DFT results

RuSi<sub>2</sub>O<sub>6</sub> (C2, no. 5)
functional: r2SCAN
largest local moment: 1.98 Bohr magnetons
magnetization: 0.00 T
E(lowest non-FM order) − E(FM): -4 meV per magnetic atom

BaFe<sub>4</sub>O<sub>4</sub>(AsO<sub>4</sub>)<sub>2</sub> (R3m, no. 160)
functional: r2SCAN+U
largest local moment: 3.89 Bohr magnetons
magnetization: 0.00 T
E(lowest non-FM order) − E(FM): -165 meV per magnetic atom

Sr<sub>3</sub>PtN<sub>2</sub>S<sub>2</sub> (P2<sub>1</sub>/c, no. 14)
functional: r2SCAN
largest local moment: 0.10 Bohr magnetons
magnetization: 0.01 T
spin polarization ratio at the Fermi energy (absolute value): 6 %
E(lowest non-FM order) − E(FM): 28 meV per magnetic atom

TiC<sub>6</sub> (R-3m, no. 166)
functional: r2SCAN
largest local moment: 1.09 Bohr magnetons
magnetization: 0.00 T
spin polarization ratio at the Fermi energy (absolute value): 0.00 %
E(lowest non-FM order) − E(FM): -97 meV per magnetic atom

Ir<sub>3</sub>O<sub>5</sub> (Pmn2<sub>1</sub>, no. 31)
functional: r2SCAN
remark: the magnetic order is undecided
largest local moment: 0.21 Bohr magnetons
magnetization: 0.01 T
spin polarization ratio at the Fermi energy (absolute value): 3 %
E(lowest non-FM order) − E(FM): 0.0 meV per magnetic atom

WSeF2 (P2/m)
functional: r2SCAN+U+rVV10
largest local moment: 0.55 Bohr magnetons
magnetization: 0.00 T
E(lowest non-FM order) − E(FM): -232 meV per magnetic atom

Cu2Be2O5 (C2)
functional: r2SCAN
remark: the magnetic order is undecided
largest local moment: 0.60 Bohr magnetons
magnetization: 0.20 T
spin polarization ratio at the Fermi energy (absolute value): 18 %
E(lowest non-FM order) − E(FM): -25 meV per magnetic atom

TaV<sub>2</sub>In (P4<sub>2</sub>/mmc, no. 131)
functional: r2SCAN
largest local moment: 1.74 Bohr magnetons
magnetization: 0.00 T
spin polarization ratio at the Fermi energy (absolute value): 0.00 %
E(lowest non-FM order) − E(FM): -128 meV per magnetic atom

Fe<sub>2</sub>SBr<sub>2</sub> (Cmcm, no. 63)
functional: r2SCAN+U+rVV10
largest local moment: 3.45 Bohr magnetons
magnetization: 0.00 T
E(lowest non-FM order) − E(FM): -72 meV per magnetic atom

NaMnSe<sub>2</sub> (Fd-3m, no. 227)
functional: r2SCAN
largest local moment: 4.05 Bohr magnetons
magnetization: 0.55 T
spin polarization ratio at the Fermi energy (absolute value): 100 %
E(lowest non-FM order) − E(FM): 8 meV per magnetic atom

sodium nickel dioxide (C2/c, no. 15)
functional: r2SCAN
remark: the magnetic order is undecided
largest local moment: 0.85 Bohr magnetons
magnetization: 0.30 T
E(lowest non-FM order) − E(FM): 1 meV per magnetic atom
experiment: NaNiO2 (monoclinic Jahn-Teller distorted layered structure, C2/m): ordered moment 1 μB (powder, for Ni, neutron diffraction)

CoAl2Se4 (Pna21)
functional: r2SCAN+rVV10
largest local moment: 2.38 Bohr magnetons
magnetization: 0.00 T
E(lowest non-FM order) − E(FM): -6 meV per magnetic atom